Simulation summary

- Zn4O3S (I-42m), at 4 GPa: PBEsol atomic volume 12.9 Å³/atom
- Li₂IrIn (F-43m): BEEF-vdW atomic volume 15.9 Å³/atom [experiment: Li2IrIn (Fm-3m): volume 17.01 Å³/atom (diffraction)]
- In₅N₄ (R-3m): HSE06+D3(BJ) atomic volume 13.5 Å³/atom
- MgZn₅S₂Te₄ (P3m1): vdW-DF2 atomic volume 29.2 Å³/atom
- Pd8TeS (P-4), -0.8% biaxial strain in the (001) plane: r2SCAN+SOC atomic volume 16.0 Å³/atom
- In₂BP₃ (I-4m2), -1.2% isotropic strain within the (001) plane: PET-OMAD-S (machine-learned potential) atomic volume 19.7 Å³/atom
- Ti₂W₃C₅ (Amm2): PBEsol atomic volume 10.4 Å³/atom
- VRh (P2/m), +1% biaxial strain in the (001) plane: PBEsol atomic volume 13.3 Å³/atom [experiment: unstrained VRh (P4/mmm): volume 13.58 Å³/atom (diffraction)]
- TiCuZn (P4mm): r2SCAN atomic volume 14.0 Å³/atom
- LuTlTe₂ (R-3m): LDA atomic volume 30.5 Å³/atom
- Ga2Al2Te3SSe2 (P1): HSE06 atomic volume 28.7 Å³/atom
- SrCa₂As₂P (Amm2): HSE06 atomic volume 27.1 Å³/atom
- NaCl-type TlBr: SOGGA atomic volume 34.8 Å³/atom [experiment: TlBr (Pm-3m): volume 31.52 Å³/atom (diffraction)]
- SnGe₄Si₇ (P3m1): r2SCAN atomic volume 22.0 Å³/atom
- RuNi₂Cu (P-6m2), +1% isotropic strain within the (11-20) plane: PET-OMat-S (machine-learned potential) atomic volume 12.1 Å³/atom
- ordered Al₀.₂₅In₀.₇₅Se (Pm-3m): r2SCAN atomic volume 24.0 Å³/atom
- MnIrCoGe (F-43m): r2SCAN-L atomic volume 13.2 Å³/atom
- SnMoS₄ (R3m): r2SCAN+rVV10 atomic volume 20.3 Å³/atom
- LaNiSb2 (P4/nmm), -0.5% biaxial strain in the (110) plane: PBEsol atomic volume 23.5 Å³/atom
- Mn4Pd3Cu (P4/mmm): HSE06 (remark: not the ground state) atomic volume 15.3 Å³/atom
- VS₂ (R3m), uniaxial [1-100] strain of -3.6%: rVV10 atomic volume 17.5 Å³/atom
- 2H delafossite YCuO₂, uniaxial [0001] strain of +1.6%: HSE06 atomic volume 15.4 Å³/atom
- CaGa2P2O7 (R32): r2SCAN+rVV10 atomic volume 14.5 Å³/atom
- HgCu₃S₃Te (R3m): r2SCAN atomic volume 20.5 Å³/atom